Measurements on SnSe (Pnma) find a shear modulus of 16 GPa (α), a Young's modulus of 26.4 GPa (ultrasonic pulse echo) and a Poisson's ratio of 0.37 (ultrasonic pulse echo). We ran r2SCAN+D3 on orthorhombic tin selenide (Pnma) and found that its isotropic shear modulus is 19.0 GPa, its isotropic Young's modulus is 46.1 GPa, its isotropic Poisson's ratio is 0.212, its elastic constant C11 is 50.3 GPa, its elastic constant C12 is 8.7 GPa and its elastic constant C13 is 13.7 GPa.
Experiment gives GdAlO3 (Pnma) an ordered moment of 6.1 μB (for Gd, below 0.83 of the Néel temperature, neutron diffraction). When orthorhombic gadolinium aluminate is calculated with rVV10, the spin moment of Gd is 6.80 μB.
As measured, NaGe3P3 (Pmc21) has an optical gap of 2.06 eV (at an unstated temperature, by diffuse reflectance). When NaGe3P3 (Pmc21) (on the r2SCAN structure) is calculated with G0W0 and the Wannier-Mott model, for the lowest exciton, which may be dark or indirect (remark: estimated for the indirect exciton, with the direct one at 2.22 eV, and with the binding by the Wannier–Mott model), the theoretical optical gap is 1.97 eV.
When B4C (R-3m) is measured, the longitudinal speed of sound is 13.9 km/s (ceramic, density 2.51 g/cm3), the transverse speed of sound is 8.9 km/s (polycrystal, ultrasonic) and the Debye temperature is 1370 K (calorimetric). When boron carbide (Cm) is calculated with r2SCAN, the longitudinal speed of sound is 14.4 km/s, the transverse speed of sound is 9.14 km/s and the Debye temperature is 1542 K.
In the lab, Ru2TiGe (Fm-3m) shows a = 6.034 Å (polycrystal, 300 K, powder X-ray diffraction). When Ru2TiGe (Fm-3m) is calculated with HSE06, the lattice constant a is 6.013 Å.
In experiments on Y2O3 (Ia-3), the longitudinal speed of sound is 6.88 km/s (at room temperature, by a pulse-echo method, on a polycrystal), the transverse speed of sound is 3.712 km/s (polycrystal, 99.7% dense, ultrasonic) and the Debye temperature is 460 K (approximate). We ran optB86b-vdW on cubic Y2O3 (Ia-3) and found that its longitudinal speed of sound is 6.79 km/s, its transverse speed of sound is 3.59 km/s and its Debye temperature is 485 K.
We ran HSE06+D3 on BaAg2SnS4 (I222) and found that its theoretical least direct gap is 2.03 eV.
As measured, Cs3Sb2Cl9 (P321) has an optical gap of 2.96 eV (powder, diffuse reflectance). When α-cesium antimony chloride (P321) (at the r2SCAN+rVV10 geometry) is calculated with G0W0 from r2SCAN, the theoretical band gap is 3.89 eV.
Measurements on GdIn3 (Pm-3m) find a = 4.606 Å (powder, 297 K, X-ray diffraction). When GdIn3 (Pm-3m) is calculated with r2SCAN+D3, the lattice constant a is 4.598 Å.
Measurements on CaPtO3 (Cmcm) find a volume of 11.40 Å³/atom (diffraction). We ran r2SCAN, at 300 K with vibrations on CaPtO3 (Cmcm) and found that its volume is 11.6 Å³ per atom.
In the lab, CsPbCl3 (Pm-3m) shows a = 5.605 Å (cubic). We ran r2SCAN+rVV10 on cubic cesium lead chloride (Pm-3m) and found that its lattice constant a is 5.627 Å.
We ran HSE06+D3 on Cu3Au-type PdAu3 and found that its lattice constant a is 4.000 Å.
We ran r2SCANh on potassium tantalate (Pm-3m) (remark: the highest of several) and found that its LO phonon at Γ is 812 cm⁻¹.
We ran vdW-DF2 on β-pyrochlore CsOs2O6 and found that its formation energy is -1.55 eV per atom.
Experimentally, Bi4GeTe7 (P-3m1) has a band gap of 0.22 eV (0 K, intrinsic conductivity against temperature). We ran DD-r2SCANH on Bi4GeTe7 (P-3m1) (at the r2SCAN+rVV10 geometry) and found that its theoretical least direct gap is 0.92 eV.
Measurements on WO3 (P21/c) find a smallest direct gap of 3.5 eV (direct optical gap, photoelectrochemical). When monoclinic tungsten trioxide (P2_1/c) (geometry: r2SCAN) is calculated with G0W0 from r2SCAN, the theoretical least direct gap is 3.12 eV.
Measurements on Li2BeF4 (R-3) find a volume of 10.82 Å³/atom (diffraction). When phenakite-type FLiBe is calculated with BEEF-vdW, the volume is 11.5 Å³ per atom.
When Ca2Ge (Pnma) is calculated with r2SCAN0, the formation energy is -0.73 eV per atom.
We ran LDA on GdFeO3 (Pnma) and found that its isotropic shear modulus is 84.1 GPa, its isotropic Young's modulus is 226 GPa, its isotropic Poisson's ratio is 0.341, its elastic constant C11 is 287 GPa, its elastic constant C12 is 185 GPa and its elastic constant C13 is 216 GPa.
Experiment gives MoI2 (Cmce) a volume of 34.64 Å³/atom (diffraction). When molybdenum diiodide (Cmce) is calculated with r2SCANh, the volume is 37.8 Å³ per atom.
As measured, Os2Si3 (Pbcn) has a formation enthalpy of -49.5 kcal/mol, or -0.429 eV/atom (298 K). When Os2Si3 (Pbcn) is calculated with HSE06, the formation energy is -0.59 eV per atom.
We ran MS2 on 1T-vanadium diselenide and found that its formation energy is -0.77 eV per atom.
We ran r2SCAN on titanium aluminum carbide 312 (P6_3/mmc) and found that its elastic constant C33 is 319 GPa, its elastic constant C44 is 129 GPa and its elastic constant C66 is 150 GPa.
Experimentally, GdScO3 (Pnma) has a refractive index of 2.17 (film, ellipsometry at 400 nm). When orthorhombic gadolinium scandate is calculated with revPBE (remark: of the electrons alone, at long wavelengths), the refractive index is 2.22 and the birefringence is 0.0621.